Compound & Symmetry & Functional & Atomic volume [Å3/atom] & experiment \\
\hline
chromia & R-3c & r2SCAN & 9.6 & volume = 9.64 Å³/atom (diffraction) \\
dysprosium oxide & Ia-3 & LAK & 15.2 & volume = 15.01 Å³/atom (diffraction) \\
forsterite (magnesium orthosilicate) & - & r2SCANh & 10.2 & volume = 10.37 Å³/atom (295 K, diffraction) \\
sodium ditungstate & Cmce & r2SCAN0 & 14.2 & volume = 14.36 Å³/atom (diffraction) \\
rutile CrO2 & P42/mnm & rev-vdW-DF2 & 9.5 & volume = 9.50 Å³/atom (diffraction) \\
CaB6 & Pm-3m & BLYP & 10.3 & volume = 10.17 Å³/atom (diffraction) \\
spinel tin nitride & - & LAK & 13.6 & - \\
chalcopyrite-type zinc tin phosphide & - & HSE06+D3 & 21.9 & - \\
alpha-sodium iridate & - & vdW-DF-cx & 11.4 & - \\
BaPd(IO3)4 & P1 & LAK & 17.5 & volume = 16.60 Å³/atom (293 K, diffraction) \\
antimony telluroiodide & C2/m & PBEsol & 34.4 & volume = 34.63 Å³/atom (diffraction) \\
L12 uranium trialuminide & - & r2SCAN+D3 & 19.4 & volume = 19.23 Å³/atom (diffraction) \\
γ-tungsten trioxide & - & PBE0 & 13.9 & volume = 13.22 Å³/atom (diffraction) \\
CeOs4P12 & Im-3 & PBE & 15.7 & - \\
barium gadolinium niobate & I4/m & r2SCAN+D3 & 15.2 & volume = 15.33 Å³/atom (diffraction) \\
rock-salt NaBr & Fm-3m & HSE06 & 26.9 & volume = 26.65 Å³/atom (305 K, diffraction) \\
Gd-Ni compound GdNi & Cmcm & HSEsol & 19.7 & volume = 20.66 Å³/atom (diffraction) \\
KZn4(BO3)3 & P2/c & r2SCAN & 12.7 & volume = 12.70 Å³/atom (diffraction) \\
rock-salt MgS & Fm-3m & r2SCAN, at 300 K with vibrations & 17.9 & volume = 17.61 Å³/atom (diffraction) \\
alpha-alane (aluminum hydride) & - & vdW-DF3-opt2 & 8.3 & AlH3 (Pnnm): volume = 9.52 Å³/atom (293 K, diffraction) \\
gadolinium monosilicide & Pnma & B3LYP & 23.0 & volume = 22.12 Å³/atom (diffraction) \\
manganese titanate-I & - & SCAN & 10.7 & volume = 10.89 Å³/atom (diffraction) \\
lanthanum oxytelluride & I4/mmm & HSE06 & 22.3 & volume = 22.26 Å³/atom (diffraction) \\
CaMgSi & Pnma & r2SCAN & 22.8 & volume = 22.68 Å³/atom (100 K, diffraction) \\
LuIr2 & Fd-3m & MS2 & 17.1 & volume = 17.30 Å³/atom (diffraction) \\
half-Heusler MnIrSn & - & r2SCAN+rVV10 & 19.0 & volume = 19.69 Å³/atom (diffraction) \\
orthorhombic bismuth tantalate & - & vdW-DF3-opt2 & 13.9 & volume = 13.72 Å³/atom (diffraction) \\
potassium copper sulfide (KCu3S2) & C2/m & r2SCANh & 17.9 & volume = 18.23 Å³/atom (diffraction) \\
Zr-Al compound Zr3Al & Pm-3m & HSE06+D3 & 19.7 & volume = 21.18 Å³/atom (diffraction) \\
BiVO2(SeO3)2 & P21/c & rVV10 & 14.1 & volume = 13.71 Å³/atom (293 K, diffraction) \\
monoclinic tungsten dioxide & - & r2SCAN+D4 & 11.0 & volume = 11.09 Å³/atom (diffraction) \\
K2Zn(CN)4 & Fd-3m & AM05 & 23.0 & volume = 22.41 Å³/atom (diffraction) \\